How well do first-principles methods describe C13H8Br2O (Ccc2)?

### Volume
| source | value | notes |
|---|---|---|
| r²SCAN+rVV10 | 11.6 Å³/atom | calculated |
| experiment | 12.03 Å³/atom | 103 K, diffraction |
| experiment | 12.47 Å³/atom | 293 K, diffraction |